Calculated properties

* LaCoO3 (space group R-3c), +1% biaxial strain in the (0001) plane: DFT (PBEsol) volume per atom 10.9 Å³/atom [lab value: unstrained LaCoO3 (Pm-3m): volume 11.15 Å³/atom (diffraction)]
* Hg3Bi3Te5Se (space group Cm, monoclinic): PET-OMAD-S (machine-learned potential) (remark: doubtful: the cells may differ in a second way, such as a distortion that only some of them made, so their differences needn't come from the stated change) volume per atom 29.6 Å³/atom
* ordered AlP0.5As0.5 (space group Pmn2_1, orthorhombic): DFT (PBEsol) volume per atom 21.6 Å³/atom
* potassium lanthanum bromide (KLaBr4) (space group P4/mmm, tetragonal): DFT (r2SCAN) volume per atom 34.3 Å³/atom
* intermetallic BaPdSn3 (space group I4mm, tetragonal): DFT (r2SCAN) volume per atom 27.3 Å³/atom
* Sc5SiSeS3 (space group Cm, monoclinic), (010) biaxial strain, ε = -2.4%: hybrid DFT (HSE06) volume per atom 17.9 Å³/atom
* AgBiS (space group P1): optB88-vdW volume per atom 27.1 Å³/atom
* cubic titanium trialuminide: optB88-vdW volume per atom 16.0 Å³/atom
* hafnium tantalum tungsten nitride (Hf3Ta2WN6) (space group P3m1, trigonal), +3% uniaxial strain parallel to [11-20]: DFT (r2SCAN) volume per atom 11.1 Å³/atom
* BaB2O4 (space group R3c), +1% uniaxial strain along [0001]: DFT (PBEsol) volume per atom 13.7 Å³/atom [lab value: unstrained BaB2O4 (R3c): volume 13.88 Å³/atom (223 K, diffraction)]
* barium difluoride (BaF2) (space group P4/nmm, tetragonal): hybrid DFT (HSE06) volume per atom 18.4 Å³/atom [lab value: BaF2 (Fm-3m): volume 19.86 Å³/atom (diffraction)]
* TlAlPo2 (space group I4/mcm, tetragonal), (001) biaxial strain, ε = +3%: DFT (r2SCAN) volume per atom 35.5 Å³/atom